TaNbO5 [P2/m] by HSE06@PBE -> calculated band gap 3.64 eV
rhombohedral RuNiCo2 [R3m] by GGA-PBE -> net moment 0.86 μB per atom
tetragonal ordered Ag2Sb0.5As0.5 [P4mm] by PET-MAD-S 1.6 (machine-learned potential) -> shear modulus (Hill average) 7.43 GPa, Young's modulus (Hill average) 21.55 GPa, elastic constant C11 86.14 GPa, elastic constant C12 62.15 GPa, elastic constant C13 61.05 GPa, elastic constant C33 115.6 GPa
hexagonal Ti3Pb [P6_3/mmc], constrained to the Ti3Sn lattice by GGA-PBEsol -> density of states within about 0.2 eV of the Fermi level 1.063 states/eV per atom
tetragonal BaCaW2O8 [I-4], at 15 gigapascals by PET-OMat-S (machine-learned potential) -> volume 13.2 Å³ per atom
rhombohedral NiCu5Al2 [R-3m], constrained to the AgCu5Al2 lattice by revTPSS -> density of states within about 0.2 eV of the Fermi level 0.347 states/eV per atom
orthorhombic CoSe [Cmcm], biaxially strained by -1% in the (001) plane by RPBE -> density of states within about 0.4 eV of the Fermi level 0.875 states/eV per atom, largest spin moment on one atom 0.773 μB
ZnGeI6, sheet by GGA-PBE -> mean distance to the nearest neighbour 2.801 Å, height between the outermost atoms 3.265 Å, lattice constant a 7.130 Å, mean distance from the I site to its 2 nearest neighbours 2.822 Å
trigonal ZrTa5C6 [P-3m1], biaxially strained by -2% in the (0001) plane by r²SCAN -> density of states within about 0.4 eV of the Fermi level 0.281 states/eV per atom, energy relative to the unstrained cell 18.89 meV/atom, mean in-plane stress, positive in tension -13.51 GPa
HfNBr, isolated sheet, biaxial in-plane strain ε = +2% by PBE0@PBE -> calculated band gap 3.78 eV
Cs3RbClI3 [R-3m] by MACE-MPA-0 (machine-learned potential) -> volume 46.4 Å³ per atom
WMoSe4 [P21/m], +2.4% uniaxial strain along [100], other dimensions held by SevenNet-l3i5+D3(BJ) (machine-learned potential) -> energy relative to the unstrained cell 4.517 meV/atom, uniaxial stress, positive in tension 2.875 GPa
tetragonal BaTiO3, [100] axis strained uniaxially by +2% by GGA-PBEsol -> calculated smallest direct gap 2.139 eV [experiment: unstrained BaTiO3 (tetragonal, P4mm): smallest direct gap = 3.13 eV (single crystal, 298 K, from k^2 extrapolation, optical absorption edge)]
cubic perovskite BaZrO3, uniaxially strained by -2.4% along [110], zero transverse strain by GGA-PBEsol -> mean electron mass 0.46 electron masses
rhombohedral CrPC [R-3m], at 3 gigapascals by vdW-DF-C09 -> density of states within about 0.2 eV of the Fermi level 0.700 states/eV per atom
trigonal Ti4Mo2CN [P-3m1], at 4 gigapascals by GGA-PBE -> volume 13.1 Å³ per atom
monoclinic Sn2Sc2Se5 [Cm] by PET-OMat-S (machine-learned potential) -> lowest optical phonon at the zone centre (negative if imaginary) 37.98 cm⁻¹
orthorhombic Sr2ZnBi2 [Ibam] by PET-MAD-S 1.6 (machine-learned potential) -> volume 33.7 Å³ per atom
orthorhombic Al3B5N8 [Pmm2], at 1.5 gigapascals by rev-vdW-DF2 -> volume 9.9 Å³ per atom
hexagonal BAs [P-6m2] by HSE06@PBE -> calculated band gap 0.92 eV [experiment: BAs (zincblende, F-43m): band gap = 1.82 eV]
CuAu-ordered InGaP2 [P-4m2] by GGA-PBE -> shear modulus (Hill average) 39.15 GPa, Young's modulus (Hill average) 98.24 GPa, elastic constant C11 125.5 GPa, elastic constant C12 24.35 GPa, elastic constant C13 49.04 GPa
CsCl-type NiAl, biaxially strained by +1.5% in the (111) plane by EAM (force field) -> volume 11.6 Å³ per atom [experiment: unstrained NiAl (Pm-3m): volume = 11.96 Å³/atom (diffraction)]
orthorhombic ordered Zr0.5Ti0.5Si2 [Amm2], [010] axis strained uniaxially by +1% by GGA-PBE -> lattice constant a 3.618 Å, lattice constant b 3.660 Å, lattice constant c 14.19 Å, density 4.444 g/cm³, mean distance to the nearest neighbour 2.550 Å, shortest distance from Ti to its first shell of neighbours 2.629 Å
CoPdSi2Ge2 [R-3m] by PET-OMat-S (machine-learned potential) -> shear modulus (Hill average) 39.69 GPa, Young's modulus (Hill average) 107.0 GPa, elastic constant C11 174.4 GPa, elastic constant C12 106.3 GPa, elastic constant C13 86.20 GPa, elastic constant C33 160.3 GPa
tetragonal Ca4NSbBr2 [I-4m2], at 1 gigapascals by optB86b-vdW (remark: doubtful) -> hole mass (harmonic mean over directions) 0.876 m_e
hcp Mg [P6_3/mmc] by LDA (remark: doubtful) -> mean Fermi velocity 9.513 10⁵ m/s
monoclinic Rb3TaNb2O9 [Cm] by GGA-PBEsol -> volume 13.3 Å³ per atom
2H-WSSe by PBE+D3(BJ) -> lattice constant a 3.216 Å, lattice constant c 12.43 Å, density 8.795 g/cm³, mean distance to the nearest neighbour 2.452 Å
monoclinic ordered Mg0.5Zn0.5O [Pm], biaxially strained by +1% in the (010) plane by GGA-PBEsol -> hole mass (harmonic mean over directions) 0.864 m_e, energy relative to the unstrained cell 1.187 meV/atom, mean in-plane stress, positive in tension 1.785 GPa
rhombohedral Sc2Ga2AlN5 [R-3m] by MACE-MPA-0 (machine-learned potential) -> bulk modulus 215 GPa
orthorhombic CoPtSi2 [Pmc2_1] by GGA-PBEsol -> longest distance from Co to its first shell of neighbours 2.838 Å
ordered MoS0.5Se1.5, isolated sheet, biaxial in-plane strain ε = +0.75% by GGA-PBEsol -> energy relative to the unstrained cell 1.579 meV/atom, mean in-plane stress, positive in tension 1.101 N/m